Computed values

PBE+D3(BJ) predicts that Hf1 Se1 Te1 (P3m1, no. 156) has a D(E) averaged from about 0.2 eV below to about 0.2 eV above EF of 0.218 states/eV per atom and an average Fermi velocity of 4.191 10⁵ m/s. LDA predicts that Br substituting for Te in HgZnSeTe (P3m1) (1 in 9) has a calculated E_LUMO − E_HOMO of 0.000 eV. PBE+D3(BJ) predicts that the Ba1 Pb3 (0001) surface (R3̄m, no. 166) (slab thickness = 14.2 Å) has a WF of 3.20 eV. LDA predicts that Al3 O6 Sc1 (Cm, no. 8) has a directional harmonic mean hole mass ⟨1/mh*⟩⁻¹ of 2.056 mₑ. When MoTe2 (P63/mmc) is measured, the optical gap is 1.1 eV (nanostructure, 1 layer, absorption spectrum). LDA gives a 2D form of hexagonal MoTe₂ (number of layers: 3) a calculated electronic band gap of 0.77 eV. LDA gives the (11-20) surface of CSi7 (R3m) (9.1 Å film) a D(E) averaged from about 0.2 eV below to about 0.2 eV above EF of 0.250 states/eV per atom. HSE06 predicts that Ge1 Hf4 N8 Sn1 (Pm, no. 6) has a calculated electronic band gap of 2.30 eV. MACE-MPA-0 (machine-learned potential) predicts that W2GeSi3 (P4mm) has a cell volume per atom of 13.9 Å3/atom. PW91 predicts that P_N (site 6 of 6) in Ga1 In1 N2 (Cm, no. 8) (on 1 of 18 sublattice sites) (remark: doubtful: it includes the strain energy of another functional's geometry) has an energy of substitution of 1.20 eV. GFN1-xTB (tight binding) gives Ta_Nb (site 4 of 4) in Nb4 Se7 Te1 (P3m1, no. 156) (on 1 of 12 sublattice sites) a D(E) averaged from about 0.4 eV below to about 0.4 eV above EF of 1.059 states/eV per atom. RPBE+D3 gives S1 Se1 Si1 (Ima2, no. 46) (remark: doubtful: it includes the strain energy of another functional's geometry) an alloy formation enthalpy from the Ibam parent compounds SiSe₂ and SiS₂ of 4.401 meV/atom. r2SCAN predicts that a neutral Se interstitial in Cd3SSeTe (P3m1) (24-atom cell) has a calculated max. energy gap near EF of 0.622 eV and a calculated E_LUMO − E_HOMO of 0.622 eV. PBE gives a film, in (111) orientation, of Mo (ca. 8 Å thick, outermost molybdenum exchanged for tungsten) a D(E) averaged from about 0.2 eV below to about 0.2 eV above EF of 0.659 states/eV per atom. Stillinger-Weber (force field) gives Zn3CdS4 (P-43m) a cell volume per atom of 21.1 Å3/atom. PBE predicts that the (10-10) surface of NiAs-type VP (P63/mmc) (13.6 Å film) has a D(E) averaged from about 0.2 eV below to about 0.2 eV above EF of 0.864 states/eV per atom. PBEsol predicts that Mo_Sc in Ag1 Ge1 N4 Sc2 (P6̄m2, no. 187) (on 1 of 8 sublattice sites) has a D(E) averaged from about 0.4 eV below to about 0.4 eV above EF of 0.112 states/eV per atom.